In the lab, TlBiS2 (R-3m) shows a volume of 26.59 Å³/atom (295 K, diffraction). With DFT-PBEsol, we obtain for TlBiS₂ (thallium bismuth sulfide) [R3m] a volume of 26.4 Å³/atom. With DFT-PBEsol, we obtain for Y₆IrO₁₂ [R-3] (uniaxial strain ε = +3% along [0001]) (remark: doubtful) a hole effective mass (harmonic mean over directions) of 3.249 m₀. With DFT-r2SCAN, we obtain for Pb₅Sn₂Te₇ [Immm] an E_f of -0.44 eV/atom. With MACE-MPA-0 (machine-learned potential), we obtain for Mn6ZnGe [P-6m2] a Hill shear modulus of 60.75 GPa, a modulus of elasticity (Hill average) of 151.1 GPa, a second-order elastic constant C11 of 198.0 GPa, a second-order elastic constant C12 of 80.75 GPa, a second-order elastic constant C13 of 26.40 GPa and a second-order elastic constant C33 of 220.7 GPa. With EAM (force field), we obtain for TaMoNiAl [F-43m] (uniaxial strain ε = -0.75% along [001]) an energy relative to the unstrained structure of 0.098 meV atom⁻¹ and an axial stress under uniaxial loading (tensile positive) of -0.267 GPa. With PET-OMAD-S (machine-learned potential), we obtain for MoGe2 [P6222] (+0.75% biaxial strain in the (0001) plane) an energy relative to the unstrained structure of 1.522 meV atom⁻¹ and an average in-plane stress (tensile positive) of 2.165 GPa. Calculations on HfSb [P2₁3] with rev-vdW-DF2 yield a density of states within about 0.2 eV of the Fermi energy of 0.380 states/eV per atom. With vdW-DF-cx, we obtain for ReTe₂ (rhenium ditelluride) [P6₃/mmc] a density of states within about 0.2 eV of the Fermi energy of 1.003 states/eV per atom. Calculations on Y₄PSe₂O [P2/m] with TPSS yield a density of states within about 0.2 eV of the Fermi energy of 0.383 states/eV per atom. With vdW-DF2, we obtain for Ta₇Co [I4/mmm] a volume of 18.3 Å³/atom. Experimentally, unstrained GeFe2O4 (Fd-3m) has a = 8.413 Å (single crystal, single-crystal structure determination). Experimentally, unstrained GeFe2O4 (spinel, Fd-3m) has a density of 5.51 g/cm³ (X-ray density, natural brunogeierite). Calculations on spinel GeFe₂O₄ (ε_biax = -1% in the (111) plane) with DFT-r2SCAN yield a unit cell dimension a of 8.373 angstrom, a density of 5.622 g/cm3, a mean NN distance of 1.872 angstrom, a smallest first-neighbour distance of iron of 2.106 angstrom, a longest Fe–neighbour distance in the first coordination sphere of 2.128 angstrom and a strain along the (111) plane normal of 1.491 %. With DFT-r2SCAN, we obtain for ScZr₅ [Cm] (at 0.5 GPa) a longest Sc–neighbour distance in the first coordination sphere of 3.286 angstrom and a relative change in volume ΔV/V0 of -0.561 %.